crystal, functional, remark, highest zone-center phonon frequency [cm⁻¹], experiment
alpha-lithium iridate, optB88-vdW, without LO-TO splitting, 586, "highest zone-centre phonon 640 cm⁻¹ (powder, micro-Raman)"